DFT results

GFN1-xTB (tight binding) run on TiSnPt2S8 (C2/m), +1.6% uniaxial strain along [001] finished: volume = 19.2 Å^3/atom
MACE-MPA-0 (machine-learned potential) run on CaNiF6 (R-3, rhombohedral) finished: volume = 14.7 Å^3/atom
PET-OMat-S+D3(BJ) (machine-learned potential) run on C6Cl2N2S4 (P21/c, monoclinic), +2.4% biaxial strain in the (001) plane (remark: doubtful: it relaxed to a cell whose proportions differ from the given one's by over 8%) finished: volume = 17.2 Å^3/atom; vs experimental value: unstrained C6Cl2N2S4 (P21/c): volume = 16.90 Å³/atom (293 K, diffraction)
r2SCAN run on LiLuRhSb (F-43m) finished: volume = 17.4 Å^3/atom
r2SCAN run on chalcopyrite cadmium silicon arsenide (I-42d, tetragonal) finished: volume = 24.0 Å^3/atom
SevenNet-l3i5 (machine-learned potential) run on ZrV2N (Cmmm, orthorhombic) finished: volume = 13.8 Å^3/atom
PBEsol run on Hf3P4 (C2/m, monoclinic) finished: volume = 19.5 Å^3/atom
r2SCAN+D4 run on C18H14N2S4 (P21/c, monoclinic), +1% biaxial strain in the (100) plane finished: volume = 11.2 Å^3/atom; vs experimental value: unstrained C18H14N2S4 (P21/c): volume = 11.28 Å³/atom (295 K, diffraction)
r2SCAN run on Ni8AgAu (P2/m) finished: volume = 12.1 Å^3/atom
r2SCAN run on Zr8Zn4InGa3 (Immm, orthorhombic), -4.5% biaxial strain in the (010) plane finished: volume = 18.2 Å^3/atom
WC run on Sn2Te5 (C2/m) (remark: doubtful: it relaxed to a cell whose proportions differ from the given one's by over 8%) finished: volume = 32.2 Å^3/atom
HISS run on Zr2CoRuSi2 (C2/m, monoclinic) finished: volume = 15.1 Å^3/atom
r2SCAN run on LiLuS2 (R-3m, rhombohedral), -3% biaxial strain in the (0001) plane finished: volume = 18.5 Å^3/atom
r2SCAN run on MgSnP2O8 (C2/m, monoclinic), +0.5% biaxial strain in the (010) plane finished: volume = 11.4 Å^3/atom
MACE-MPA-0 (machine-learned potential) run on zircon-type scandium phosphate finished: volume = 10.9 Å^3/atom; vs experimental value: volume = 10.43 Å³/atom (diffraction)
LDA+U run on ZnCrF6 (R-3, rhombohedral) finished: volume = 11.1 Å^3/atom
r2SCAN+SOC run on Sc4AuAg2Cd (R-3m) finished: volume = 20.2 Å^3/atom
HSE06 run on ScAgCr2O8 (I-4m2, tetragonal), at 4 GPa finished: volume = 12.1 Å^3/atom
MACE-MPA-0 (machine-learned potential) run on Mn5P3 (I4/mcm, tetragonal) finished: volume = 10.9 Å^3/atom
PBEsol run on Cs2SnF6 (Fm-3m) finished: volume = 21.3 Å^3/atom
HSE06 run on SrLu2HfO6 (R-3), -1% biaxial strain in the (0001) plane finished: volume = 14.7 Å^3/atom
HSE06 run on Be3Zn3S4Te2 (P3m1, trigonal), +0.75% biaxial strain in the (0001) plane finished: volume = 20.0 Å^3/atom
MACE-MPA-0 (machine-learned potential) run on Co5AlCu (I4mm, tetragonal) finished: volume = 11.4 Å^3/atom
PBEsol run on Ge6Se5Te (C2/m, monoclinic), at 2 GPa finished: volume = 21.5 Å^3/atom